Calculations on Sn₅Ge₃Si₄ [P3m1, No. 156] (ε_[11̄00] = -1.5%, uniaxial) with PET-OMat-S (machine-learned potential) yield a cell volume per atom of 27.4 A^3/atom. With LDA, we obtain for CuGaO₂ (copper(I) gallium oxide) [P3m1, No. 156] (+1% (0001) biaxial strain) a magnetic moment per atom of 0.00 μB/atom. With MACE-MPA-0 (machine-learned potential), we obtain for TiPbO₂S [P4/mmm, No. 123] a VRH shear modulus G of 60.11 GPa, a Young's modulus (Voigt–Reuss–Hill average) of 152.6 GPa, an elastic modulus C11 of 245.8 GPa, an elastic modulus C12 of 127.2 GPa, an elastic modulus C13 of 39.35 GPa and an elastic modulus C33 of 152.8 GPa. Calculations on WMo₃Se₈ [Imm2, No. 44] (+2.4% (010) biaxial strain) with PBE+D3(BJ) yield a lattice parameter a of 3.358 Å, a unit-cell parameter b of 25.24 Å, a cell length c of 5.816 Å, a ρ of 7.435 g cm⁻³, an average nearest-neighbor distance ⟨d_NN⟩ of 2.545 Å and a shortest Se–neighbor distance in the first coordination shell of 2.543 Å. With PET-MAD-S 1.6 (machine-learned potential), we obtain for Mo₂WZrN₄ [P2/m, No. 10] a bulk elastic modulus of 289 GPa. With r²SCAN, we obtain for CuAl₂ [P4/mmm, No. 123] a lattice parameter a of 4.087 Å, a cell length c of 2.848 Å, a ρ of 4.102 g cm⁻³ and an average nearest-neighbor distance ⟨d_NN⟩ of 2.491 Å. Measurements on CuAl2 (θ, I4/mcm) find a density of 4.36 g/cm³. Calculations on MoSnS₄ [Cm, No. 8] (-1.5% (100) biaxial strain) with revPBE yield a D(E) averaged from about 0.2 eV below to about 0.2 eV above E_F of 0.357 states/eV per atom. Calculations on willemite-II trisilicon tetranitride with PBE+D3 yield a cell volume per atom of 9.7 A^3/atom. Measurements on Si3N4 (P63/m) find a volume of 10.39 Å³/atom (150 K, diffraction).